First-principles data

Calculations on matlockite-type SrFCl with SevenNet-l3i5 (machine-learned potential) yield a volume of 20.4 A^3/atom. In experiments on it, the volume is 19.74 Å³/atom (diffraction).
Calculations on SnCdO2 (P4/nmm, tetragonal) (same cell size and shape as SnGeO2) with rev-vdW-DF2 (remark: doubtful) yield a density of states within about 0.2 eV of the Fermi energy of 0.138 states/eV per atom.
Calculations on CaCo4O8 (R-3m, rhombohedral) with revPBE yield a maximum spin magnetic moment on a single atom of 0.436 μB.
With GGA-PBE, we obtain for Cd4S3Se (P3m1, trigonal) (remark: doubtful) a direction-averaged optical dielectric constant of 6.513.